Simulation summary

SiC (P4₂/mnm, #136), -2% uniaxial strain along [100] / r2SCAN+D4 / volume 10.5 Å³ per atom [expt.: unstrained SiC (R3m): volume = 10.33 Å³/atom (diffraction)]